Calculated properties

Task: estimate the a study of an altermagnet's splitting in HSE06 (with r2SCAN+rVV10's k-mesh correction) result for AgBiF₇ (Imma).
Answer: HSE06-calculated average altermagnetic (AM) splitting of opposite-spin bands 0.019 eV

Q: What does r2SCAN give for Cs₃Ge₅Ni (R32)?
A: The crystal density is 4.91 g/cm^3, the formation energy with respect to competing phases is 150 meV atom⁻¹, the cohesive energy is 3.02 eV per atom and the electronic density of states at the Fermi level N(E_F) is 0.37 per eV per atom.

Q: What does DD-r2SCANH give for F₂H₂Na₂O₁₀S₃ (C2)?
A: The calculated bandgap energy is 11.37 eV.

Task: estimate the r2SCAN result for Li3NbO4 (P63mc).
Answer: crystal density 3.32 g/cm^3, formation energy with respect to competing phases 20 meV atom⁻¹ and cohesive energy 5.42 eV per atom

Q: What does PBEsol+U+V give for CuCrF6 (R-3) (element: Cu)?
A: The mean U_LR is 8.30 eV, the metal–ligand Hubbard ⟨V⟩ (LR) is 1.26 eV and the d-orbital contribution to the valence band maximum from PBEsol+U+V is 30 %.

Task: estimate the r2SCAN result for CuCdO2 (I4/mcm).
Answer: formation enthalpy -0.93 eV per atom

Task: estimate the PBE result for BaCu₂Se₄Sn (Ama2).
Answer: volume 27.3 Å^3/atom
In experiments on it, the volume is 26.37 Å³/atom (298 K, diffraction).

Task: estimate the HSE06 result for Ag₃AsS₄ (Pmn2₁).
Answer: calculated bandgap energy 1.57 eV

Task: estimate the the RPA on formation and cohesion (on PBEsol's orbitals) result for Ca₂LaNbO₆ (P2₁).
Answer: ACFDT-RPA formation energy -3.28 eV per atom

Q: What does r2SCAN give for Rb2RuO4 (Pnma)?
A: The calculated minimum direct energy gap is 1.37 eV.

Task: estimate the r2SCAN+rVV10 result for AsTeY (P4/nmm).
Answer: net magnetization 0.00 μB/atom

Q: What does r2SCAN give for F₁₀Pd₃ (C2/m)?
A: The crystal density is 4.61 g/cm^3, the formation energy with respect to competing phases is 51 meV atom⁻¹, the cohesive energy is 3.01 eV per atom and the electronic density of states at the Fermi level N(E_F) is 0.16 per eV per atom.